According to HSE03, ZnCd4S4Te (space group Imm2) has a calculated bandgap energy of 1.1 eV.
At the HSE06 hybrid DFT level, CuNi2Zr (space group I4/mmm) shows a calculated bandgap energy of 0.0 eV.
At the HSE06 hybrid DFT level, a thin film exposing the (100) face of Cu8Au2Si (≈13-Å-thick layer with the outermost Au substituted by Pt, indices in the ordered crystal's lattice basis) shows a calculated bandgap energy of 0.0 eV.
In the lab, TiCo (Pm-3m) shows a band gap of 0 eV (a metal, no gap). At the r2SCAN meta-GGA level, TiCo (space group Immm) shows a calculated bandgap energy of 0.0 eV.
According to HSE06 hybrid DFT, AlCu2Ni (space group I-4m2) has a calculated bandgap energy of 0.0 eV.
When bulk PbSe0.5Te0.5 (alloy, Fm-3m) is measured, the band gap is 0.3 eV (300 K, optical gap). At the HISS level, a (101)-oriented surface of Pb2SeTe (space group I41/amd) (11.2 Å thick layer) shows a calculated bandgap energy of 1.3 eV.
At the HISS+SOC level, the (100) surface of Rb2MgCl2I2 (space group I4/mmm) (5.1 Å film) shows a calculated bandgap energy of 4.8 eV.
According to r2SCAN meta-GGA, TiRh8 (space group I4/mmm) has a calculated bandgap energy of 0.0 eV.
According to DFT (PBEsol), Zn4IrSc5 (space group P4/mmm) has a calculated bandgap energy of 0.0 eV.
At the MS-PBEl level, a (110)-oriented surface of Al2SiSe (space group I-42d) (6.0 Å thick layer) shows a calculated bandgap energy of 0.0 eV.
According to r2SCAN+rVV10, Ni4PtSc5 (space group P4/mmm) has a calculated bandgap energy of 0.0 eV.
At the DFT (PBEsol) level, a (100)-oriented surface of TiSc4As5 (space group I4/m) (8.4 Å thick layer) shows a calculated bandgap energy of 0.0 eV.
At the r2SCANh level, Ga4Ag4Se7S (space group P1) shows a calculated bandgap energy of 1.6 eV.
At the r2SCAN meta-GGA level, a (10-10)-oriented surface of Al3In2RhY3 (space group P-62m) (6.2 Å thick layer) shows a calculated bandgap energy of 0.0 eV.
According to HSE06 hybrid DFT, a (11-20)-oriented surface of RbSbTe2 (space group R3m) (6.7 Å thick layer) has a calculated bandgap energy of 1.2 eV.
According to HSE06 hybrid DFT, a (110)-oriented surface of AlCo2Mo (space group Fm-3m) (10.3 Å thick layer) has a calculated bandgap energy of 0.0 eV.